Simulation summary

Task: estimate the DFT (r2SCAN) result for Zr₃NbCu₂ (space group P4/mmm, no. 123).
Answer: formation energy -0.03 eV/atom

Task: estimate the optB88-vdW result for an aluminum atom occupying a gallium lattice site in Ba₂Au₆ZnGa (space group R-3m, no. 166) (substitution level 1/4) (remark: doubtful: it includes the strain energy of another functional's geometry).
Answer: ΔE_sub -0.79 eV

Task: estimate the TASK result for a sheet of Zr2Se3Te (space group Cm) (1 layer).
Answer: electron affinity 4.73 eV

Q: What does PET-OMat-S (machine-learned potential) give for a neutral Cu-on-Sn antisite (site 1 of 2) in Ag2Cu3NiSn2 (space group Pmm2) (32-atom cell, from the pure elements)?
A: The E_f is 0.58 eV.

Q: What does DFT (LDA) give for the (10-10) face of Cu₄Zn₃Al₂ (space group P-3m1, no. 164) (d_slab = 3.6 Å) (remark: doubtful: it includes the strain energy of another functional's geometry)?
A: The specific surface energy is 1.60 J m-2.

Q: What does DFT (r2SCAN) give for alpha-P₃N₅ (space group C2/c, no. 15)?
A: The lattice parameter along the a axis is 8.132 Å, the unit-cell parameter b is 5.863 Å and the unit cell dimension c is 9.183 Å.

Q: What does DD-r2SCANH give for Te₄Bi₃AsCl₄ (space group Cm, no. 8)?
A: The calculated energy gap is 1.62 eV.

Q: What does DFT (LDA) give for cubic double perovskite Ba₂YMoO₆?
A: The DOS near EF (about ±0.2 eV) is 0.335 states/eV per atom.

Q: What does MACE-MPA-0 (machine-learned potential) give for a neutral germanium vacancy defect (site 4 of 6) in SnGe₁₁ (space group P-4m2, no. 115) (in the germanium-rich limit, using a cell of 24 atoms)?
A: The E_f is 1.99 eV.

Task: estimate the evGW@r2SCAN result for a cadmium atom occupying a zinc lattice site in ilmenite-type ZnTiO₃ (space group R-3, no. 148) (x_Cd = 25%) (remark: doubtful: differences from other cells or methods may come from unequal k-meshes, smearings or other settings).
Answer: calculated largest energy gap near the Fermi level 5.877 eV and calculated E_LUMO − E_HOMO 5.877 eV
When undoped ZnTiO3 (R-3) is measured, the band gap is 3.1 eV.

Q: What does DFT (r2SCAN) give for a gold atom occupying a rhodium lattice site in Mg₃TiRh₄ (space group P4/mmm, no. 123) (substitution level 1/16)?
A: The ΔE_sub is -0.07 eV.

Q: What does rigid-ion Morse (force field) give for Mg4ZnNi3O8 (space group P-6m2) (remark: doubtful: the cell and its end members may not have kept one structure)?
A: The mixing energy relative to MgZnO₂ and MgNiO₂ in the P3m1 structure is -6.623 meV per atom.

Q: What does vdW-DF3-opt2 give for a 2D slab of SrO₄Cl₂ (space group Ccce, no. 68) (2-layer slab)?
A: The electron band mass is 0.72 m_0.

Q: What does RS-DDH give for RbBrF (space group I4/mmm, no. 139)?
A: The calculated energy gap is 5.46 eV.

Q: What does HISS give for the (0001) face of Ti₄Ir₂Co (space group R-3m, no. 166) (d_slab = 13.8 Å)?
A: The magnetic moment is 0.15 μ_B/atom.

Q: What does r2SCAN+D3(BJ)-ATM give for Ba2V3O9 (space group P21)?
A: The calculated largest energy gap near the Fermi level is 1.350 eV and the calculated E_LUMO − E_HOMO is 0.820 eV.

Task: estimate the hybrid DFT (HSE06) result for Al substituting for Ga in In3GaAs4 (space group Amm2) (1 in 4).
Answer: calculated largest energy gap near the Fermi level 0.594 eV and calculated E_LUMO − E_HOMO 0.594 eV
Experiment gives undoped In3GaAs4 (alloy, F-43m) a band gap of 0.57 eV (13 K, photoluminescence).

Q: What does HISS give for the (100) surface of Hg2SnSiAs4 (space group I-4) (12.0 Å film)?
A: The electron affinity is 4.17 eV.

Q: What does rev-vdW-DF2 give for the (10-10) face of Sc₃Pt₂Ag₃ (space group P-62m, no. 189) (d_slab = 6.3 Å) (remark: doubtful: it includes the strain energy of another functional's geometry)?
A: The specific surface energy is 1.90 J m-2.

Task: estimate the r2SCAN+SOC result for the (11-20) surface of Ti2SnN (space group P63/mmc) (7.8 Å film) (remark: doubtful: it includes the strain energy of another functional's geometry).
Answer: specific surface energy 1.54 J m-2

Task: estimate the r2SCAN+SOC result for Y₃PtAuAgIn₃ (space group P3, no. 143).
Answer: DOS near EF (about ±0.4 eV) 0.391 states/eV per atom

Q: What does DFT (PBEsol) give for a neutral gold vacancy defect (12-fold site) in CaAu₁₀Cu₂ (space group P-1, no. 2) (26-atom simulation cell, with respect to the elemental phases)?
A: The E_f is 1.01 eV.

Task: estimate the DFT (r2SCAN) result for a bismuth atom occupying an aluminum lattice site (site 1 of 2) in Al₄Zr₂C₅ (space group R-3m, no. 166) (substitution level 1/12).
Answer: ΔE_sub 4.04 eV

Task: estimate the r2SCAN+SOC result for the (110) face of Cs₂ThH₂S₄ (space group P-1, no. 2) (d_slab = 13.1 Å).
Answer: electron affinity 1.91 eV

Task: estimate the AM05 result for a zirconium atom occupying a niobium lattice site in HfTaNb (space group P3m1, no. 156) (substitution level 1/9).
Answer: DOS near EF (about ±0.4 eV) 1.260 states/eV per atom

Q: What does hybrid DFT (HSE06) give for a hafnium atom occupying a titanium lattice site in Ti₄Cu₃O₁₂ (space group Im-3, no. 204) (substitution level 1/8)?
A: The DOS near EF (about ±0.4 eV) is 0.269 states/eV per atom.

Task: estimate the DFT (LDA) result for the (001) face of Al (d_slab = 8.0 Å).
Answer: specific surface energy 1.10 J m-2
Experimentally, Al (Fm-3m) has a mean surface energy of 1.08 J/m² (at the melting point).

Task: estimate the r2SCAN+rVV10 result for RuNi₄Al₅ (space group P4/mmm, no. 123).
Answer: DOS near EF (about ±0.2 eV) 0.464 states/eV per atom

Q: What does DFT (LDA) give for ZrTiTe₄ (space group P2/m, no. 10)?
A: The DOS near EF (about ±0.4 eV) is 0.451 states/eV per atom.

Q: What does PET-OMat-S (machine-learned potential) give for a lanthanum atom occupying a barium lattice site in BaGa₃Al₄ (space group P4/mmm, no. 123) (substitution level 1/4)?
A: The ΔE_sub is -0.32 eV.

Task: estimate the DFT (PBEsol) result for the (100) face of SrIn₂I₄ (space group C2/m, no. 12) (d_slab = 12.2 Å).
Answer: calculated minimum vertical band gap 2.463 eV

Task: estimate the DFT (LDA) result for a neutral Sb vacancy (2-fold site) in CsRbSb2S4 (space group C2) (32-atom cell) (remark: doubtful).
Answer: total magnetic moment per cell 0.000 Bohr magnetons and largest on-site spin moment 0.000 Bohr magnetons